Calculated properties

compound; space group; system; functional; cell volume per atom [Å³/atom]; measured
trigonal Pb2Cd4SeS5; P3m1; -; MACE-MPA-0+D3(BJ) (machine-learned potential); 29.0; -
tetragonal ordered InAs0.6Sb0.4; I-4m2; -0.8% biaxial strain in the (001) plane; DFT (PBEsol); 30.5; -
trigonal GaIn3Te2Se2; P3m1; -; DFT-LDA; 30.1; -
monoclinic Cu5MgO6; Cm; -; DFT (PBE); 11.7; -
zincite (zinc oxide); -; -; r2SCAN meta-GGA; 11.9; volume = 11.90 Å³/atom (293 K, diffraction)
rhombohedral WNb2TaGe4; R3m; -; DFT (PBE); 18.0; -
triclinic Nb2Ta2HfC5; P1; Cm order; DFT (PBEsol); 11.2; -
monoclinic Au3NaS2; C2/m; -; DFT (PBE); 24.9; -
wurtzite magnesium telluride; P63mc; -; PBE+D3; 33.2; volume = 32.42 Å³/atom (diffraction)
Bi2RuFeO6; R3; -0.5% biaxial strain in the (0001) plane; PET-OMat-S (machine-learned potential); 13.2; -
trigonal TiS2 (titanium disulfide); P-3m1; +1.2% uniaxial strain along [1-100]; PBE+D3(BJ); 18.1; unstrained TiS2 (P-3m1): volume = 18.96 Å³/atom (diffraction)
tetragonal AlScLa2O6; I4/m; at 4 GPa; PET-OMAD-S (machine-learned potential); 11.8; -